Calculated properties

- ordered Sn0.5Si0.5O2 (No. 187): PBE (remark: doubtful) formation enthalpy -1.99 eV atom⁻¹
- Sb4Bi3Cl3 (No. 12): PET-OMat-S (machine-learned potential) formation enthalpy -0.21 eV atom⁻¹
- fluorite-type AuGa2: PBEsol formation enthalpy -0.25 eV atom⁻¹
- K2YCuI6 (No. 225): PET-OMat-S (machine-learned potential) formation enthalpy -1.21 eV atom⁻¹
- Y4Sb2Te3 (No. 215): PET-MAD-S 1.6 (machine-learned potential) formation enthalpy -0.99 eV atom⁻¹
- cadmium metastannate (CdSnO3) (No. 12): PBEsol formation enthalpy -1.42 eV atom⁻¹
- germanium monoxide (GeO) (No. 36): LDA (remark: doubtful: it includes the strain energy of another functional's geometry) formation enthalpy -1.15 eV atom⁻¹; vs observed: GeO (phase not stated): formation enthalpy = -261.9 kJ/mol (298 K)
- SrCaTi2O6 (I4mm): PBEsol formation enthalpy -3.20 eV atom⁻¹
- NbFeB (No. 189): r2SCAN (remark: doubtful: it includes the strain energy of another functional's geometry) formation enthalpy -0.45 eV atom⁻¹
- SnSb2Te4 (No. 119): r2SCAN formation enthalpy -0.07 eV atom⁻¹; vs observed: SnSb2Te4 (R-3m): formation enthalpy = -143.6 kJ/mol (powder, 298 K, EMF of concentration cells)
- Pb3Hg3STe5 (No. 47): PBE formation enthalpy -0.15 eV atom⁻¹
- Ti2CrN3 (No. 12): PBEsol formation enthalpy -1.45 eV atom⁻¹
- W3AlC2 (No. 194): r2SCAN+rVV10 (remark: doubtful: it includes the strain energy of another functional's geometry) formation enthalpy 0.14 eV atom⁻¹
- SrCuNiAs2 (No. 119): SevenNet-0 (machine-learned potential) formation enthalpy -0.57 eV atom⁻¹
- TiMoN2 (P4/mmm): r2SCAN formation enthalpy -1.05 eV atom⁻¹
- BaMgOS (No. 160): PBEsol formation enthalpy -1.95 eV atom⁻¹
- Mg3Mn20P6 (No. 225): PBE formation enthalpy -0.21 eV atom⁻¹
- K2PdO2 (No. 71): SCAN formation enthalpy -1.25 eV atom⁻¹
- Te2MoO9 (Cmmm): PBEsol (remark: doubtful) formation enthalpy -1.11 eV atom⁻¹
- TaNbS5 (No. 8): PBEsol formation enthalpy -0.65 eV atom⁻¹
- ordered In0.5Ga1.5O3 (No. 155): LDA (remark: doubtful: it includes the strain energy of another functional's geometry) formation enthalpy -2.11 eV atom⁻¹
- ordered Ta0.5Nb0.5Ge (No. 166): MACE-MPA-0 (machine-learned potential) formation enthalpy -0.02 eV atom⁻¹
- Ge2Zn3As2O2 (No. 139): r2SCAN formation enthalpy -0.33 eV atom⁻¹
- ordered Cu2Sn0.5Si0.5O4 (No. 12): SevenNet-0 (machine-learned potential) formation enthalpy -1.16 eV atom⁻¹